Within DFT (r2SCAN), monoclinic intermetallic Cu2Ni3Sn2 (C2/m) (+1.5% biaxial strain in the (001) plane) is found to have a lattice parameter along the a axis of 11.56 angstrom, a b of 4.087 angstrom, a unit-cell parameter c of 4.826 angstrom, a volumetric mass density of 8.055 g/cm3, an average distance from each atom to its closest neighbor of 2.436 angstrom and a distance from tin to the closest atom in its first coordination shell of 2.520 angstrom.
Ni2Pd2GeSi (P4/mmm) was studied in DFT (LDA), where its density of states N(E) averaged over approximately EF ± 0.4 eV equals 0.471 states/eV per atom.
Within HISS, tetragonal intermetallic MgNb2Pt9 (P4/mmm) is found to have a density of states N(E) averaged over approximately EF ± 0.4 eV of 0.247 states/eV per atom.
orthorhombic N6 S1 Sb4 (Pnnm) was studied in LAK, where its harmonic average of the effective mass of holes over crystal directions equals 2.244 m0.
Within DFT (PBEsol), Pt6GaGe (I-42m) (+1.6% biaxial strain in the (001) plane) is found to have an average volume per atom of 15.0 Å³ per atom.
Within mBEEF, baddeleyite TiO2 (+2% uniaxial strain along [010]) is found to have a CBM effective mass of 1.83 m0. Measurements on unstrained TiO2 (anatase, I41/amd) find an electron mass of 1 m_e (smallest effective mass, slightly oxygen-deficient).
Within r²SCAN+SOC, rhombohedral ordered Mg0.5Zn0.5ZrPt2 (R3m) (R3m order with 50% unlike pairs) is found to have a density of states N(E) averaged over approximately EF ± 0.4 eV of 0.493 states/eV per atom.
tetragonal Ag1 Al1 S4 Si1 (I-4) was studied in MS0, where its average volume per atom equals 22.2 Å³ per atom.
triclinic Bi2 C15 O15 W3 (P-1) was studied in r²SCAN+rVV10+SOC, where its average volume per atom equals 16.7 Å³ per atom. As measured, it has a volume of 17.61 Å³/atom (diffraction).
Within DFT (PBEsol), LaNi (Cmcm) (+1% biaxial strain in the (001) plane) is found to have a computed band gap Eg of 0.00 eV. In the lab, unstrained LaNi (Cmcm) shows a band gap of 0 eV (a metal, no gap).
Within DFT (r2SCAN), stannite-type CuMn2InSe4 (I-42m) (+0.5% uniaxial strain along [110]) is found to have a computed smallest direct gap of 1.178 eV.
Within DFT (LDA), Ir2NiRhAl2 (P4mm) (at 5 GPa) is found to have a computed band gap Eg of 0.00 eV.
tetragonal Sr3TiFe2O9 (strontium titanium iron oxide) (P4/mmm) was studied in DFT (PBEsol), where its enthalpy of formation equals -2.49 eV/atom.
Within DFT (r2SCAN), rhombohedral FrK2Au3Sb2 (francium potassium gold antimonide) (R-3m) (on the lattice of FrK2Ag3Sb2) is found to have an average distance from each atom to its closest neighbor of 3.100 angstrom and a mean distance d_avg of the 2 nearest atoms from the Au site of 2.683 angstrom.
monoclinic Cl (P21/c) was studied in r²SCAN+D3(BJ) (remark: doubtful), where its lattice parameter along the a axis equals 3.862 angstrom, its b equals 3.980 angstrom, its unit-cell parameter c equals 7.824 angstrom, its average distance from each atom to its closest neighbor equals 2.001 angstrom and its smallest separation between any chlorine atom and another atom equals 2.001 angstrom.
rhombohedral Cl1 O1 Yb1 (R-3m) (-3% uniaxial strain along [11-20], other dimensions held) was studied in B3LYP (remark: 4f levels left out), where its computed band gap Eg equals 6.44 eV.
Within DFT (r2SCAN), orthorhombic O1 S3 Sc2 Sr1 (Cmc21) (+0.75% biaxial strain in the (001) plane) is found to have an average volume per atom of 19.8 Å³ per atom.
hexagonal intermetallic RuCo5Cu2 (P-6m2) (+1.12% shear strain between [11-20] and [0001]) was studied in DFT (PBEsol), where its density of states N(E) averaged over approximately EF ± 0.2 eV equals 0.948 states/eV per atom, its spin polarization ratio near the Fermi energy equals -39.58 %, its highest spin magnetic moment among all atomic sites equals 1.618 μ_B, its E_strain equals 0.321 meV/atom and its σ_shear equals 0.831 GPa.
hexagonal CaMgGe (calcium magnesium germanide) (P-62m) (+1.6% uniaxial strain along [0001]) was studied in DFT (r2SCAN), where its average volume per atom equals 23.2 Å³ per atom.
SnTiVN4 (Cmc21) was studied in HISS, where its computed band gap Eg equals 0.00 eV.
Rb2TeO2F4 (I4/m) was studied in SevenNet-0 (machine-learned potential) (remark: without LO-TO splitting), where its highest phonon wavenumber at q = 0 (without LO–TO splitting) equals 789 cm⁻¹.
LaY4In5 (P4/mmm) was studied in DFT (r2SCAN), where its lattice parameter along the a axis equals 3.790 angstrom, its unit-cell parameter c equals 19.04 angstrom, its volumetric mass density equals 6.490 g/cm3 and its average distance from each atom to its closest neighbor equals 3.269 angstrom.
trigonal MoRuIrO6 (molybdenum ruthenium iridium oxide) (P3m1) was studied in hybrid DFT (HSE06), where its net magnetic moment μ equals 0.22 μ_B/atom.
cubic Ti7InN2 (titanium indium nitride) (Fm-3m) was studied in DFT (r2SCAN), where its enthalpy of formation equals -0.92 eV/atom.
Within r²SCAN+SOC, Sc5Ag4Tl (P4/mmm) is found to have an enthalpy of formation of -0.32 eV/atom.
Within BEEF-vdW, hexagonal PbSe (lead selenide) (P63mc) (remark: doubtful: it relaxed to a cell whose proportions differ from the given one's by over 8%) is found to have a compression modulus of 12 GPa. Measurements on PbSe (cubic, Fm-3m) find a bulk modulus of 54 GPa (from elastic constants).
cubic intermetallic VAu3 (Pm-3m) was studied in OFR2, where its net magnetic moment μ equals 0.86 μ_B/atom.
Within PET-OMat-S (machine-learned potential), tetragonal Co2WGe2 (cobalt tungsten germanide) (I4/mmm) is found to have an arithmetic mean of the Voigt and Reuss shear moduli of 36.30 GPa, a Young's modulus (Voigt–Reuss–Hill average) of 102.6 GPa, an elastic constant C11 of 230.3 GPa, an elastic constant C12 of 192.7 GPa, an elastic constant C13 of 153.4 GPa and an elastic constant C33 of 310.4 GPa.
Within hybrid DFT (HSE06), orthorhombic ordered CdS0.6Se0.4 (Immm) (+0.75% shear strain between [001] and [100]) is found to have a computed band gap Eg of 0.63 eV.
Within AM05, Nb3Ru (Pm-3n) is found to have a density of states N(E) averaged over approximately EF ± 0.2 eV of 0.725 states/eV per atom.
Within DFT (r2SCAN), rhombohedral intermetallic Sc2V3Rh (R-3m) is found to have a volumetric mass density of 5.854 g/cm3, an average distance from each atom to its closest neighbor of 2.697 angstrom, a lattice parameter along the a axis of 5.060 angstrom, a unit-cell parameter c of 13.26 angstrom and a mean distance d_avg of the 16 nearest atoms from the Sc site of 3.071 angstrom.
hexagonal C2 Ga1 Ge1 V4 (P-6m2) was studied in MACE-MPA-0 (machine-learned potential) (remark: without LO-TO splitting), where its highest phonon wavenumber at q = 0 (without LO–TO splitting) equals 533 cm⁻¹.